Calculated properties

Within r2SCAN, tetragonal FePd₃ intermetallic [#139] is found to have a shear modulus of 67.8 GPa, a modulus of elasticity of 181 GPa, a Poisson's ratio σ of 0.34, a mass density of 10.8 g/cc, a K of 186 GPa and a universal elastic anisotropy index of 1.1. Experimentally, FePd3 (atomically ordered cubic (Cu3Au type), Pm-3m) has a bulk modulus of 183 GPa (high-pressure powder neutron diffraction).

Within r2SCAN, orthorhombic ScAsTe [#62] is found to have a shear modulus of 47.4 GPa, a modulus of elasticity of 117 GPa, a Poisson's ratio σ of 0.23, a mass density of 6.09 g/cc, a K of 73.0 GPa and a universal elastic anisotropy index of 0.21.

orthorhombic MgTiZnGa intermetallic [#47] was studied in r2SCAN, where its shear modulus equals 63.3 GPa, its modulus of elasticity equals 154 GPa, its Poisson's ratio σ equals 0.22, its mass density equals 5.36 g/cc, its K equals 90.1 GPa and its universal elastic anisotropy index equals 0.70.

Within r2SCAN, triclinic KAsClF₃ [#2] is found to have a shear modulus of 8.6 GPa, a modulus of elasticity of 22.2 GPa, a Poisson's ratio σ of 0.30, a mass density of 3.00 g/cc, a K of 17.2 GPa and a universal elastic anisotropy index of 0.76.

Within r2SCAN, cubic Ni₆Cu₂N (nickel copper nitride) [#225] is found to have a shear modulus of 71.4 GPa, a modulus of elasticity of 193 GPa, a Poisson's ratio σ of 0.35, a mass density of 8.89 g/cc, a K of 216 GPa and a universal elastic anisotropy index of 0.65.

Within r2SCAN, tetragonal MgRh₂Zn intermetallic [#123] is found to have a shear modulus of 74.1 GPa, a modulus of elasticity of 193 GPa, a Poisson's ratio σ of 0.30, a mass density of 8.82 g/cc, a K of 159 GPa and a universal elastic anisotropy index of 0.46.

Within r2SCAN, orthorhombic Y₂Ni₂In intermetallic [#65] is found to have a shear modulus of 39.4 GPa, a modulus of elasticity of 102 GPa, a Poisson's ratio σ of 0.30, a mass density of 6.70 g/cc, a K of 83.7 GPa and a universal elastic anisotropy index of 0.75.

Within r²SCAN+U, rhombohedral Bi₂AlCrO₆ (bismuth aluminum chromium oxide) [#146] is found to have a shear modulus of 75.8 GPa, a modulus of elasticity of 192 GPa, a Poisson's ratio σ of 0.27, a mass density of 8.52 g/cc, a K of 133 GPa and a universal elastic anisotropy index of 0.45.

trigonal Ca₃Au₂Zn₂As₄ (calcium gold zinc arsenide) [#164] was studied in r2SCAN, where its shear modulus equals 34.9 GPa, its modulus of elasticity equals 89.3 GPa, its Poisson's ratio σ equals 0.28, its mass density equals 6.49 g/cc, its K equals 64.2 GPa and its universal elastic anisotropy index equals 0.40.

orthorhombic Na₃AgO₂ (sodium silver oxide) [#72] was studied in r2SCAN, where its shear modulus equals 31.5 GPa, its modulus of elasticity equals 80.0 GPa, its Poisson's ratio σ equals 0.27, its mass density equals 4.00 g/cc, its K equals 58.3 GPa and its universal elastic anisotropy index equals 0.12.

Within r2SCAN, WMo3 [Fm-3m] is found to have a shear modulus of 137 GPa, a modulus of elasticity of 354 GPa, a Poisson's ratio σ of 0.29, a mass density of 12.5 g/cc, a K of 285 GPa and a universal elastic anisotropy index of 0.19.

Within r2SCAN, cubic ZnZrF₆ is found to have a shear modulus of 33.4 GPa, a modulus of elasticity of 89.2 GPa, a Poisson's ratio σ of 0.34, a mass density of 3.44 g/cc, a K of 90.4 GPa and a universal elastic anisotropy index of 3.1.

trigonal RbLiHfF₆ (rubidium lithium hafnium fluoride) [#163] was studied in r2SCAN, where its shear modulus equals 12.2 GPa, its modulus of elasticity equals 31.8 GPa, its Poisson's ratio σ equals 0.30, its mass density equals 4.17 g/cc, its K equals 26.7 GPa and its universal elastic anisotropy index equals 1.2.

rhombohedral MgAl₂TiO₆ (magnesium aluminum titanium oxide) [#146] was studied in r2SCAN, where its shear modulus equals 118 GPa, its modulus of elasticity equals 300 GPa, its Poisson's ratio σ equals 0.27, its mass density equals 3.98 g/cc, its K equals 216 GPa and its universal elastic anisotropy index equals 0.24.

trigonal Pd₂AgSn₂ intermetallic [#164] was studied in r2SCAN, where its shear modulus equals 31.6 GPa, its modulus of elasticity equals 86.2 GPa, its Poisson's ratio σ equals 0.37, its mass density equals 9.42 g/cc, its K equals 106 GPa and its universal elastic anisotropy index equals 0.89.

Within r2SCAN, monoclinic Ba₂CuZn₂ intermetallic [#12] is found to have a shear modulus of 7.9 GPa, a modulus of elasticity of 21.6 GPa, a Poisson's ratio σ of 0.36, a mass density of 5.18 g/cc, a K of 25.4 GPa and a universal elastic anisotropy index of 0.29.

Ti8Sn [I4/mmm] was studied in r2SCAN, where its shear modulus equals 44.2 GPa, its modulus of elasticity equals 117 GPa, its Poisson's ratio σ equals 0.32, its mass density equals 5.24 g/cc, its K equals 111 GPa and its universal elastic anisotropy index equals 6.2.

monoclinic C₄H₈N₄ [#14] was studied in r²SCAN+rVV10, where its shear modulus equals 6.6 GPa, its modulus of elasticity equals 17.0 GPa, its Poisson's ratio σ equals 0.28, its mass density equals 1.40 g/cc, its K equals 11.9 GPa and its universal elastic anisotropy index equals 1.6.

Within r²SCAN+U, monoclinic Fe₂P₂O₇·2H₂O [#14] is found to have a shear modulus of 32.4 GPa, a modulus of elasticity of 83.1 GPa, a Poisson's ratio σ of 0.28, a mass density of 3.17 g/cc, a K of 62.3 GPa and a universal elastic anisotropy index of 0.67.

tetragonal MgHfGa₂ intermetallic [#123] was studied in r2SCAN, where its shear modulus equals 63.5 GPa, its modulus of elasticity equals 156 GPa, its Poisson's ratio σ equals 0.23, its mass density equals 8.13 g/cc, its K equals 94.7 GPa and its universal elastic anisotropy index equals 0.04.

triclinic C₁₂H₃₂Se₂Si₄ [#2] was studied in r²SCAN+rVV10, where its shear modulus equals 4.2 GPa, its modulus of elasticity equals 11.0 GPa, its Poisson's ratio σ equals 0.30, its mass density equals 1.48 g/cc, its K equals 8.9 GPa and its universal elastic anisotropy index equals 3.8.

Within r²SCAN+rVV10, vacancy-ordered double perovskite Rb₂PdBr₆ is found to have a shear modulus of 9.6 GPa, a modulus of elasticity of 24.6 GPa, a Poisson's ratio σ of 0.28, a mass density of 4.59 g/cc, a K of 18.8 GPa and a universal elastic anisotropy index of 0.53.

Within r²SCAN+rVV10, triclinic C₁₀H₁₂N₂O₂ [#2] is found to have a shear modulus of 6.2 GPa, a modulus of elasticity of 16.3 GPa, a Poisson's ratio σ of 0.30, a mass density of 1.44 g/cc, a K of 13.0 GPa and a universal elastic anisotropy index of 8.1.

cubic Ba₂ScInO₆ (barium scandium indium oxide) [#225] was studied in r2SCAN, where its shear modulus equals 48.9 GPa, its modulus of elasticity equals 129 GPa, its Poisson's ratio σ equals 0.32, its mass density equals 5.92 g/cc, its K equals 120 GPa and its universal elastic anisotropy index equals 0.71.